At the GGA-PBEsol level, rhombohedral Zr3Si3N8 (R3) shows a volume per atom of 11.6 Å3/atom. According to SCAN, CsCl-type MgRh (Pm-3m) has a volume per atom of 14.6 Å3/atom. In the lab, it shows a volume of 14.88 Å³/atom (diffraction). According to GFN1-xTB (tight binding), tetragonal ordered In0.5Ga0.5N (I-42d) has a volume per atom of 14.8 Å3/atom. At the r²SCAN+D3(BJ)-ATM level, rhombohedral GaS (R-3m) shows a volume per atom of 21.7 Å3/atom. When GaS (P63/mmc) is measured, the volume is 21.57 Å³/atom (diffraction).